magnesium tin nitride (R3m), under uniaxial strain of +2% in the [0001] direction by SevenNet-0+D3(BJ) (machine-learned potential) → mean atomic volume 14.3 Å³/atom
TaNbMo2S8 (Imm2), -1% biaxial strain in the (010) plane by PBE+D3(BJ) → longest center-to-vertex distance in the Ta coordination polyhedron 2.443 Å, ε<sub>⊥</sub> (normal to the (010) plane) 0.266 %
cubic barium metaplumbate by DFT (PBE) (remark: doubtful) → electronic density of states near the Fermi level (within about 0.2 eV) 0.122 states/eV per atom
Sr<sub>2</sub>ZrSnO<sub>6</sub> (C2/m), -0.75% (001) biaxial strain by DFT (PBE) → strain energy E<sub>s</sub> 1.481 meV/atom, ⟨σ<sub>∥</sub>⟩ (tension positive) -1.975 GPa
2H-gallium antimonide, +2% (10-10) biaxial strain by PET-OMat-S (machine-learned potential) → lowest q = 0 optical phonon frequency ν<sub>opt</sub> (minus sign if imaginary) 40.26 cm⁻¹
BaZrTe6 (Amm2) by PBE+D3(BJ) → longest center-to-vertex distance in the Zr coordination polyhedron 3.189 Å
MoWS<sub>2</sub>Te<sub>2</sub> (P-6m2), +1.5% (0001) biaxial strain by optB88-vdW → lowest q = 0 optical phonon frequency ν<sub>opt</sub> (minus sign if imaginary) 23.80 cm⁻¹
In<sub>3</sub>P<sub>2</sub>As (Imm2), under uniaxial strain of +1.5% in the [100] direction by DFT (PBE) → mean atomic volume 27.6 Å³/atom
LaPd<sub>2</sub>Si<sub>2</sub> (I4/mmm), +1.5% (001) biaxial strain by DFT (PBE) → electronic density of states near the Fermi level (within about 0.2 eV) 0.488 states/eV per atom, strain energy E<sub>s</sub> 3.766 meV/atom, ⟨σ<sub>∥</sub>⟩ (tension positive) 2.272 GPa
Lu<sub>3</sub>InGaN<sub>5</sub> (R3m) by SevenNet-l3i5 (machine-learned potential) → lowest q = 0 optical phonon frequency ν<sub>opt</sub> (minus sign if imaginary) 51.87 cm⁻¹
cadmium iodide, 2D slab, in-plane ε<sub>xx</sub> = ε<sub>yy</sub> = +4% by r2SCAN meta-GGA → EA 3.89 eV
Hf<sub>5</sub>SiN<sub>8</sub> (R-3m) by mBJ → calculated minimum direct band gap 2.380 eV
cadmium oxide (F-43m) by PBEsol+D3 → mean atomic volume 16.2 Å³/atom [experiment: CdO (Fm-3m): volume = 12.94 Å³/atom (diffraction)]
Li<sub>2</sub>Cu<sub>2</sub>SnS<sub>4</sub> (I-42m) by DFT (PBE) → effective mass of electrons 0.13 m0
MnBi<sub>2</sub>Te<sub>4</sub>, 2D slab, in-plane ε<sub>xx</sub> = ε<sub>yy</sub> = +0.8% by HSE06 hybrid DFT → net magnetic moment μ 0.71 Bohr magnetons per atom
Bi<sub>2</sub>Sb<sub>2</sub>Se<sub>3</sub>STe<sub>2</sub> (Pm), applied [100]–[010] shear of +2.25% by PET-OMAD-S+D3(BJ) (machine-learned potential) → strain energy E<sub>s</sub> 1.109 meV/atom, shearing stress 0.604 GPa